DFT results

Formula	Symmetry	System	lab value	Method	Remark	Result
W2CoPt	I4/mmm	(100) surface, 9.4 Å film	-	HSE03+SOC	doubtful: it includes the strain energy of another functional's geometry	surface energy 3.4 J/m²
La2ScAlO6	P21/c, no. 14	Ca substituting for Sc (CaSc), 1 in 4	-	HSE06	doubtful	net spin moment of the cell 1 μB
CaTl3	Pm-3m, no. 221	neutral Tl-on-Ca antisite defect (TlCa), 32-atom cell	-	HSE06	-	density of states within about 0.4 eV of the Fermi level 0.447 states/eV per atom
SrNiF6	R-3m, no. 166	-	volume 12.02 Å³/atom (diffraction)	PBEsol+U	-	volume 12 Å³ per atom
BaCaSb	P4/nmm, no. 129	neutral Ba-on-Ca antisite defect (BaCa), 24-atom cell	-	r2SCAN	-	density of states within about 0.4 eV of the Fermi level 1.110 states/eV per atom
WPt5(010) surface	Cmmm, no. 65	5.9 Å film	-	PBEsol	-	work function 5.3 eV
LaOs2Cu2C	P4/mmm, no. 123	-	-	PBEsol	-	density of states within about 0.4 eV of the Fermi level 0.700 states/eV per atom
Au3O4	P21/c, no. 14	Ag substituting for Au (AgAu) (site 2 of 2), 1 in 12	-	MACE-MPA-0 (machine-learned potential)	-	substitution energy -0.3 eV
InFeB2O6	R-3, no. 148	Pb substituting for In (PbIn), 1 in 4	-	r2SCAN+rVV10	not the ground state	net spin moment of the cell 19 μB; largest spin moment on one atom 4.116 μB
lithium hexafluorostannate (Li2SnF6)	P42/mnm, no. 136	(001) surface plane, 13.8 Å film	-	PBEsol	-	calculated smallest direct gap 5.234 eV
Zr4ZnIn	C2/m	-	-	MACE-MPA-0 (machine-learned potential)	-	lowest optical phonon at the zone centre (negative if imaginary) 80.44 cm⁻¹
VNiPtSi3	I212121, no. 24	-	-	optPBE-vdW	-	magnetic moment 0.1 μB per atom